* ScInN2 [P4/mmm], (110) surface, 6.8 Å film: DFT-HSE06 theoretical band gap 0.76 eV
* monoclinic AlGaO<sub>3</sub>(100), film thickness 11.8 Å: HSE06@PBE theoretical band gap 5.08 eV [observed: AlGaO3 (alloy, R-3c): band gap = 6.45 eV (film, XPS energy-loss onset)]
* MgS2 [R-3m]: DFT-PBEsol theoretical band gap 0.89 eV
* orthorhombic TiPdSi<sub>2</sub> [Pmn2<sub>1</sub>]: r2SCAN+rVV10 theoretical band gap 0.00 eV
* hexagonal SiSn(0001) [P-6m2], 20.9 Å thick hydrogen-passivated film: SCAN theoretical band gap 0.44 eV
* rhombohedral Na<sub>2</sub>ClBr [R-3m]: HSE06@PBE theoretical band gap 5.69 eV
* ZrTa [Cmmm], (010) surface, 7.2 Å film: DFT-PBEsol theoretical band gap 0.00 eV
* AuGa2, (111) film, about 14 Å thick, with Sn for the outermost Ga: DFT-PBEsol theoretical band gap 0.00 eV
* γ-cuprous chloride: HSEsol theoretical band gap 2.33 eV [observed: band gap = 3.4 eV]
* tetragonal GaAlN<sub>2</sub>(110) [P4/mmm], film thickness 18.6 Å: DFT (LDA) theoretical band gap 0.59 eV
* zinc-blende gallium(III) arsenide(110) [F-43m], film thickness 14.3 Å: DFT-PBE theoretical band gap 0.76 eV [observed: bulk GaAs (zincblende, F-43m): band gap = 1.42 eV (300 K, spectroscopic ellipsometry)]
* layered hexagonal scandium mononitride: DFT (LDA) theoretical band gap 0.29 eV [observed: ScN (Fm-3m): band gap = 0.9 eV]
* tetragonal Pd<sub>3</sub>Ag(100) [I4/mmm], film thickness 7.8 Å: DFT-PBEsol theoretical band gap 0.00 eV
* tetragonal LaGe<sub>2</sub>TaO<sub>8</sub> [I-4m2]: r2SCAN+D3(BJ)-ATM theoretical band gap 3.59 eV
* monoclinic ZrTi<sub>2</sub>FeNi<sub>2</sub>(010) [P2<sub>1</sub>/m], film thickness 6.2 Å: DFT-PBE (remark: doubtful) theoretical band gap 0.00 eV
* monoclinic LaYO<sub>3</sub> (lanthanum yttriate) [P2<sub>1</sub>/m], (010) surface plane, film thickness 7.5 Å: HSE06@PBE theoretical band gap 4.27 eV
* orthorhombic SnSiO<sub>4</sub> [Cmmm]: HSE06@PBE theoretical band gap 4.04 eV
* zinc-blende niobium mononitride(110) [F-43m], film thickness 8.4 Å: DFT (LDA) theoretical band gap 0.00 eV [observed: bulk NbN (Fm-3m): band gap = 0 eV (a metal, no gap)]
* ScPdSb, (110)-oriented film, thickness ≈ 9 Å, indices referred to the ordered cell, Ta substituted for the outermost Sb: DFT-PBEsol theoretical band gap 0.00 eV
* Al5PAs4 [I-4]: HSE06@PBE theoretical band gap 2.12 eV
* NiFe, (110)-oriented film, thickness: approx. 10 Å: WC theoretical band gap 0.00 eV
* chalcopyrite silver gallium diselenide(110), film thickness 6.3 Å: PBE0@PBE theoretical band gap 2.93 eV [observed: bulk AgGaSe2 (I-42d): band gap = 1.83 eV]
* Zr4CrN5 [Immm]: DFT-HSE06 theoretical band gap 0.00 eV
* β-germanium(IV) nitride(0001), film thickness 7.8 Å: DFT-PBE theoretical band gap 0.63 eV